{"compound": "Al₂S₂Te", "space_group": "C2/m", "method": "TASK", "conduction-band effective mass [m_e]": 0.64}
{"compound": "SrNi₄In₂", "space_group": "I4/mcm", "method": "mBEEF", "mean density of states in a window of roughly ±0.4 eV centred on EF [states/eV per atom]": 0.848}
{"compound": "Y3Co2Ni", "space_group": "P4/mmm", "system": "(110) surface, 9.4 Å film", "method": "r2SCAN+rVV10", "mean density of states in a window of roughly ±0.2 eV centred on EF [states/eV per atom]": 0.645, "spin polarization near EF [%]": -8.97, "maximum local spin moment [Bohr magnetons]": 1.529}
{"compound": "Hf2TaS4Te2", "space_group": "P3m1", "system": "Sb substituting for Te (next to 3 Ta), 1 in 8", "method": "rVV10", "remark": "doubtful", "substitutional energy [eV]": 0.71}
{"compound": "HgZn₄S₄Se", "space_group": "Imm2", "method": "r²SCAN", "conduction-band effective mass [m_e]": 0.16}
{"compound": "Ta₂MoFe", "space_group": "Fm3̄m", "system": "(110) slab, 4.4 Å thick film", "method": "PET-OMat-S (machine-learned potential)", "E_surf [J m⁻²]": 2.45}
{"compound": "Cd₂ZnHg₅S₆Se₂", "space_group": "P1", "method": "MACE-MPA-0 (machine-learned potential)", "formation energy [eV per atom]": -0.34}
{"compound": "ordered GaP₀.₂₅As₀.₇₅", "space_group": "P4̄m2", "lab value": "GaP0.25As0.75 (alloy, F-43m): band gap 1.72 eV (film, photoluminescence)", "method": "HISS", "theoretical maximum bandgap in the neighbourhood of the Fermi energy [eV]": 2.074, "theoretical electronic gap between occupied and empty levels [eV]": 2.074}
{"compound": "ordered Ba₀.₅Sr₀.₁₂₅Ca₀.₃₇₅", "space_group": "P4/mmm", "system": "Na dopant on a Sr site (Na(Sr)), 1-in-4 replacement", "method": "HSE", "mean density of states in a window of roughly ±0.4 eV centred on EF [states/eV per atom]": 1.337}
{"compound": "ZrRh₃Ge₂", "space_group": "P6₃/mmc", "system": "(101̄0) slab, 11.0 Å thick film", "method": "GGA-PBEsol", "mean density of states in a window of roughly ±0.2 eV centred on EF [states/eV per atom]": 0.456}
{"compound": "beta-GaS", "space_group": "P63/mmc", "system": "Ru substituting for Ga, 1 in 16", "method": "PBEsol+DMFT", "largest local d moment surviving at long times in the paramagnet [Bohr magnetons]": 0.370, "max. instantaneous d moment [Bohr magnetons]": 1.498}
{"compound": "Hf₃S₂SeTe₃", "space_group": "P31m", "method": "optB88-vdW", "remark": "without LO-TO splitting", "highest optical phonon frequency at Γ [cm⁻¹]": 271}
{"compound": "BSe", "space_group": "P3̄m1", "system": "2D form, N = 3 layers", "method": "r2SCAN+D3(BJ)", "theoretical electronic band gap [eV]": 2.47}
{"compound": "SnGe2Si4", "space_group": "P1", "method": "r²SCAN", "mean density of states in a window of roughly ±0.4 eV centred on EF [states/eV per atom]": 0.083}
{"compound": "Mg₂Cd₄Se₃Te₃", "space_group": "Cm", "system": "neutral missing Mg atom (v(Mg)) (next to 3 Se and 1 Te), 36-site supercell, all Δμ = 0 relative to the elemental phases", "method": "r²SCAN", "defect formation energy [eV]": 4.66}
{"compound": "MnNi₃", "space_group": "I4/mmm", "system": "(100) slab, 3.5 Å thick film", "lab value": "bulk MnNi3 (ordered fcc, Pm-3m): band gap 0 eV (metallic, no gap)", "method": "vdW-DF2", "remark": "not the ground state", "theoretical electronic band gap [eV]": 0.00}
{"compound": "HfPd4Zn5", "space_group": "P4/mmm", "system": "(101) surface, 6.0 Å film", "method": "r²SCAN", "work function Φ [eV]": 4.28}
{"compound": "In₄Al₃P₆As", "space_group": "R3m", "system": "neutral P-on-In antisite (P(In)) (site 2 of 4), 42-site supercell, all Δμ = 0 relative to the elemental phases", "method": "r²SCAN", "defect formation energy [eV]": 2.65}
{"compound": "Ni₃AsS", "system": "film, in (010) orientation,, ~13 Å thick, indexed on the ordered crystal's axes, outermost S replaced by Te", "method": "r²SCAN", "work function Φ [eV]": 4.43}
{"compound": "HfMoSi", "space_group": "Pnma", "method": "DFT-LDA", "mean density of states in a window of roughly ±0.4 eV centred on EF [states/eV per atom]": 0.462}
{"compound": "NbAs₂", "space_group": "C2/m", "system": "(100) slab, 12.2 Å thick film", "lab value": "bulk NbAs2 (C2/m): band gap 0 eV (a metal, no gap)", "method": "HSE", "theoretical electronic band gap [eV]": 0.00}
{"compound": "GdTlTe₂", "space_group": "R3̄m", "system": "(112̄0) slab, 8.8 Å thick film", "method": "r²SCAN", "net spin moment [μ_B/atom]": 1.75}
{"compound": "ordered BaSe₀.₅Te₀.₅", "space_group": "R3̄m", "system": "(112̄0) slab, 14.3 Å thick film", "method": "PBEsol+D3", "remark": "doubtful: it includes the strain energy of another functional's geometry", "E_surf [J m⁻²]": 0.74}
{"compound": "ordered MoP₁.₅As₀.₅", "space_group": "Cm", "system": "(010) slab, 9.4 Å thick film", "method": "PET-OMAD-S (machine-learned potential)", "E_surf [J m⁻²]": 2.22}